At the PBEsol level, CdMgSTe(11-20) surface (P3m1) (4.3 Å film) shows an ionisation energy of 6.11 eV.
At the PBE level, the neutral point defect V_Ge in scheelite-type GeHfO4 (24-atom cell) shows a cell spin magnetic moment of 4 μB and a maximum site-projected spin moment of 0.647 μB.
At the PET-MAD-S 1.6 (machine-learned potential) level, the (11-20) surface of TlBiSeTe (R3m) (8.7 Å film) shows a surface energy γ of 0.29 J m-2.
At the PBE level, HfS8Ti2Zr (P1) shows an average bond length from Zr to its 7 closest atoms of 2.620 Å.
According to PET-MAD-S 1.6 (machine-learned potential), an ultrathin sheet of MoTe4Ti (C2/m) (1 layer) (remark: doubtful: it includes the strain energy of another functional's geometry) has a ΔH_f of -0.48 eV atom⁻¹.
According to PBEsol, the (11-20) surface of ferroelectric LiNbO3 (R3c) (7.6 Å film) (remark: doubtful: it includes the strain energy of another functional's geometry) has a surface energy γ of 1.25 J m-2.
According to PBE, FeNi(11-20) surface (P-6m2) (4.9 Å film) (remark: doubtful: it includes the strain energy of another functional's geometry) has a surface energy γ of 2.48 J m-2.
According to LDA, CdS3Zn2(100) surface (I-4m2) (3.9 Å film) has a surface energy γ of 0.60 J m-2.
According to PBEsol, As2Ga4InP3(010) surface (Cm) (7.9 Å film) has a mean distance to the closest neighbouring atom of 2.375 Å, a film thickness t from the outermost nuclear positions of 6.812 Å and a shortest nearest-neighbor distance of 2.321 Å.
According to PET-OMat-S (machine-learned potential), the (11-20) surface of Nb2CN (P3m1) (8.1 Å film) has a surface energy γ of 1.43 J m-2.
According to PBEsol, MgPtScSi(10-10) surface (P63mc) (11.2 Å film) has a mean distance to the closest neighbouring atom of 2.557 Å, a film thickness t from the outermost nuclear positions of 10.03 Å and a shortest nearest-neighbor distance of 2.332 Å.
According to AM05, S substituting for N (next to 4 Mo and 2 W) in WMoN2 (Pmm2) (6.25% S) has a D(E) averaged from about 0.4 eV below to about 0.4 eV above E_F of 0.541 states/eV per atom.
According to PBEsol, TaAsO5 (C2/c) (remark: doubtful) has a directional harmonic mean hole mass ⟨1/m_h*⟩⁻¹ of 2.989 m0.
At the PET-MAD-S 1.6 (machine-learned potential) level, B2 CuY shows a ΔH_f of -0.23 eV atom⁻¹. Experimentally, CuY (Pm-3m) has a formation enthalpy of -39 kJ/mol.
At the PET-OMat-S (machine-learned potential) level, the point defect Se_S in BaNa2S2 (P-3m1) (1 in 12) shows a substitution energy E_sub of 0.09 eV.
At the r2SCAN+rVV10 level, the (010) surface of Ni2GeSi (Pmc21) (11.3 Å film) shows a D(E) averaged from about 0.2 eV below to about 0.2 eV above E_F of 0.463 states/eV per atom.
At the r2SCAN level, AlInPSb (R3m) shows a ΔH_f of -0.35 eV atom⁻¹.
At the r2SCAN+D3(BJ) level, AgBa6BiN2 (P-6m2) shows a mean atomic volume of 33.2 Å^3/atom.
At the LDA level, ordered Cd0.5Zn0.5S (P3m1) shows a mean atomic volume of 21.4 Å^3/atom.
At the LDA level, the point defect As_Te in ordered CdSe0.5Te0.5 (P3m1) (1 in 9) shows a calculated highest occupied to lowest unoccupied eigenvalue gap of 0.000 eV.
According to HSEsol, the neutral point defect O_i in ordered Hf0.5Ti0.5O2 (Pmc21) (24-atom cell) has a calculated widest gap in the density of states around E_F of 4.393 eV and a calculated highest occupied to lowest unoccupied eigenvalue gap of 4.393 eV. Measurements on Hf0.5Ti0.5O2 (orthorhombic, Pbcn) find an optical gap of 3.42 eV (film, annealed, indirect allowed transition, XPS Hf:Ti 0.38:0.62, optical absorption).
According to WC, NaCl-type BiLu(001) surface (6.1 Å film) has a workfunction of 3.97 eV.
At the PBEsol level, the neutral point defect Li_i in O1-LiS2Ti (36-atom cell) shows a D(E) averaged from about 0.4 eV below to about 0.4 eV above E_F of 0.433 states/eV per atom.
At the r2SCAN level, the neutral point defect Al_Y in AlSi2Y2 (C2/m) (35-atom cell) shows a D(E) averaged from about 0.4 eV below to about 0.4 eV above E_F of 0.391 states/eV per atom.
According to CHGNet 0.3.0 (machine-learned potential), HfN2Ta (P-6m2) has a mean atomic volume of 11.1 Å^3/atom.
At the PBE level, Al2ScSi2Ta (C2) shows a calculated band gap of 0.00 eV.
According to r2SCAN, CSi3(110) surface (Imm2) (12.9 Å film) has a workfunction of 4.65 eV.
At the PBE level, Mn3Sn (P63/mmc) shows a net magnetic moment μ of 1.28 Bohr magnetons per atom.
According to PBEsol, the neutral point defect Na_As in AsNaZn (P4/nmm) (under +2.25% of biaxial strain in the (001) plane, 24-atom cell) (remark: doubtful) has a cell spin magnetic moment of 0.149 μB and a maximum site-projected spin moment of 0.008 μB.
At the RPBE level, perovskite CrO3Y(100) surface (11.1 Å film) (remark: not the ground state) shows an E_vac − E_CBM of 3.15 eV.
At the r2SCAN+rVV10 level, a sheet of BiSbTe3 (C2/m) (1 layer) shows an ionisation energy of 5.28 eV.
According to HSE06@PBE, an ultrathin sheet of Au2S4W (P-42m) (2 layers) has an E_vac − E_CBM of 3.93 eV.